According to r²SCAN, Al5Mo (P6_322, no. 182) has a lattice constant a of 4.871 Å and a lattice constant c of 8.836 Å. Measurements on it find a = 4.912, c = 8.86 Å (diffraction).

At the PBEsol level, a film with its surfaces parallel to the (101) planes of Ra2TeH2 (ca. 8 Å thick, in the ordered crystal's own setting) shows a lattice constant a of 4.447 Å, a lattice constant b of 14.84 Å and a height between the outermost atoms of 6.873 Å.

At the PBEsol level, In substituting for Si (8-fold site) in UFe5Si3 (P4/mmm) (1 in 12) (remark: doubtful) shows a lattice constant a of 3.904 Å, a lattice constant c of 7.488 Å, a mean distance from the doped site to its 8 nearest neighbours of 2.548 Å and a change in volume per atom of 2.113 %.

At the r²SCAN level, a Br-for-As substitution in CdAs₂ (I4₁22) (1 of 16 replaced) shows a lattice constant a of 8.011 Å, a lattice constant c of 4.724 Å, a mean distance from the doped site to its 4 nearest neighbours of 3.127 Å and a change in volume per atom of -0.694 %.

According to r²SCAN+D3(BJ), PdSeS (P3m1, no. 156) has a lattice constant a of 3.653 Å, a lattice constant c of 4.773 Å, a density of 6.546 g/cm³, a mean distance to the nearest neighbour of 2.448 Å and a mean spacing of the layers of 4.773 Å.

According to r²SCAN, Au substituting for Y (Au_Y) in yttrium hexaboride (Pm-3m, no. 221) (site fraction 1/4) has a lattice constant a of 4.112 Å, a mean distance from the doped site to its 24 nearest neighbours of 3.018 Å and a change in volume per atom of 1.553 %.

According to r²SCAN, Zr substituting for Ti in TiV5 (C2/m) (1 in 4) has a lattice constant a of 4.359 Å, a lattice constant b of 12.80 Å, a lattice constant c of 3.038 Å, a mean distance from the doped site to its 14 nearest neighbours of 2.900 Å and a change in volume per atom of 1.739 %.

At the r²SCAN level, Au4RhSc5 (P4/mmm, no. 123) shows a lattice constant a of 3.331 Å, a lattice constant c of 16.96 Å, a density of 9.841 g/cm³, a mean distance to the nearest neighbour of 2.889 Å and a shortest distance between two atoms of 2.829 Å.

At the HSE06 level, CaSnO3 (R-3) shows a lattice constant a of 5.492 Å and a lattice constant c of 15.33 Å. In the lab, it shows a = 5.487, c = 15.287 Å (diffraction).

According to r²SCAN, BeAs2 (P2_1/c, no. 14) has a lattice constant a of 8.645 Å, a lattice constant b of 7.289 Å and a lattice constant c of 7.536 Å.

At the PBEsol level, Cu substituting for Fe (Cu_Fe) in SnMnFe2N (P4/mmm, no. 123) (site fraction 1/12) (remark: doubtful) shows a lattice constant a of 3.856 Å, a lattice constant c of 3.766 Å, a mean distance from the doped site to its 2 nearest neighbours of 1.994 Å and a change in volume per atom of -0.640 %.

At the r²SCAN level, Sc5As4S (I4/m, no. 87) shows a lattice constant a of 8.578 Å and a lattice constant c of 5.425 Å.

According to HSE06, TiCaP2O8 (C2/m, no. 12) has a lattice constant a of 8.045 Å, a lattice constant b of 5.218 Å and a lattice constant c of 7.052 Å.

At the r²SCAN level, Sb substituting for Se (Sb_Se) (site 6 of 6) in ZnMgSe2 (P3m1, no. 156) (Sb doping level: 16.7%) shows a lattice constant a of 4.072 Å, a lattice constant c of 21.08 Å, a mean distance from the doped site to its 4 nearest neighbours of 2.764 Å and a change in volume per atom of 3.258 %.

At the PBEsol level, CeIr2Ge2 (P4/nmm) shows a lattice constant a of 4.205 Å, a lattice constant c of 10.06 Å, a density of 12.51 g/cm³, a mean distance to the nearest neighbour of 2.595 Å and a shortest distance between two atoms of 2.412 Å. Experiment gives it a = 4.246, c = 10.098 Å (CaBe2Ge2 type).

According to PBEsol, Pt8Ta (I4/mmm, no. 139) has a lattice constant a of 8.351 Å, a lattice constant c of 3.912 Å, a density of 21.20 g/cm³, a mean distance to the nearest neighbour of 2.736 Å and a mean distance from Pt to its 12 nearest neighbours of 2.782 Å.

At the r²SCAN level, La2AsSe (C2/c) shows a lattice constant a of 8.702 Å, a lattice constant b of 17.40 Å, a lattice constant c of 7.534 Å, a density of 6.151 g/cm³, a mean distance to the nearest neighbour of 3.046 Å and a β of the conventional cell of 125.2 °.

According to PBEsol, vanadium(III) sulfide (P-1, no. 2) has a lattice constant a of 5.532 Å, a lattice constant b of 5.617 Å and a lattice constant c of 6.484 Å.

According to r²SCAN, Co substituting for Sn (Co_Sn) in NiAs-type SnIr (Co doping level: 16.7%) has a lattice constant a of 3.939 Å, a lattice constant c of 5.597 Å, a mean distance from the doped site to its 6 nearest neighbours of 2.554 Å and a change in volume per atom of -3.161 %.

According to r²SCAN, Ge substituting for In (Ge_In) in Al4InP5 (I-4m2, no. 119) (site fraction 1/5) has a lattice constant a of 3.918 Å, a lattice constant c of 27.77 Å, a mean distance from the doped site to its 4 nearest neighbours of 2.398 Å and a change in volume per atom of -0.854 %.

According to r²SCAN, Si substituting for Al (Si_Al) (next to 3 Al, 3 Co, 3 Cu and 2 Ir) in Al5Cu2Co2Ir (C2/m, no. 12) (site fraction 1/15) has a lattice constant a of 11.96 Å, a lattice constant b of 3.947 Å, a lattice constant c of 6.654 Å, a mean distance from the doped site to its 11 nearest neighbours of 2.617 Å and a change in volume per atom of -0.717 %.

According to r²SCAN, Al6GaP2As5 (Imm2, no. 44) has a lattice constant a of 3.973 Å, a lattice constant b of 3.974 Å and a lattice constant c of 39.30 Å.

According to r²SCAN, Zr2WGe2 (P4/mbm) has a lattice constant a of 6.816 Å and a lattice constant c of 3.824 Å.

At the PBEsol level, Fe3UB2 (P6/mmm, no. 191) shows a lattice constant a of 5.045 Å and a lattice constant c of 2.798 Å. In the lab, it shows a = 5.049, c = 3 Å (X-ray diffraction).

At the r²SCAN+D3(BJ) level, Sb substituting for W (Sb_W) in MoW2NbS8 (Imm2, no. 44) (site fraction 1/4) shows a lattice constant a of 3.295 Å, a lattice constant b of 24.19 Å, a lattice constant c of 5.710 Å, a mean distance from the doped site to its 6 nearest neighbours of 2.550 Å and a change in volume per atom of 4.194 %.

At the HSE06 level, Cd substituting for Hg (Cd_Hg) in Mo2Hg2O7 (P2/c, no. 13) (site fraction 1/8) shows a lattice constant a of 5.999 Å, a lattice constant b of 4.023 Å, a lattice constant c of 14.70 Å, a mean distance from the doped site to its nearest neighbour of 2.115 Å and a change in volume per atom of -0.908 %.

At the PBEsol level, Re substituting for Ge (Re_Ge) in cristobalite-like germanium diselenide (I-42d, no. 122) (site fraction 1/10) shows a lattice constant a of 5.636 Å, a lattice constant c of 9.984 Å and a mean distance from the doped site to its 4 nearest neighbours of 2.324 Å.

At the r²SCAN level, Ti substituting for Y in MgYCu2 (Fm-3m) (1 in 8) shows a lattice constant a of 6.563 Å, a mean distance from the doped site to its 8 nearest neighbours of 2.577 Å and a change in volume per atom of -2.387 %.

According to HSE06, S substituting for Cl (S_Cl) (site 2 of 2) in rubidium chloride (R3m, no. 160) (site fraction 1/14) has a lattice constant a of 4.633 Å, a lattice constant c of 24.00 Å, a mean distance from the doped site to its 6 nearest neighbours of 3.381 Å and a change in volume per atom of 0.769 %.

According to r²SCAN, Cs3H2F (Immm, no. 71) has a lattice constant a of 4.389 Å, a lattice constant b of 6.225 Å and a lattice constant c of 13.26 Å.

According to r²SCAN, SnBa3O (Imma, no. 74) has a lattice constant a of 7.731 Å, a lattice constant b of 10.94 Å and a lattice constant c of 7.744 Å. Experimentally, it has a = 7.676, b = 10.856, c = 7.676 Å (single crystal, 100 K, single-crystal XRD, on the paper's own axes).

According to r²SCAN, Pd4Au2Cu5 (C2/m) has a lattice constant a of 13.50 Å, a lattice constant b of 3.872 Å, a lattice constant c of 6.161 Å, a density of 12.33 g/cm³, a mean distance to the nearest neighbour of 2.638 Å and a β of the conventional cell of 108.0 °.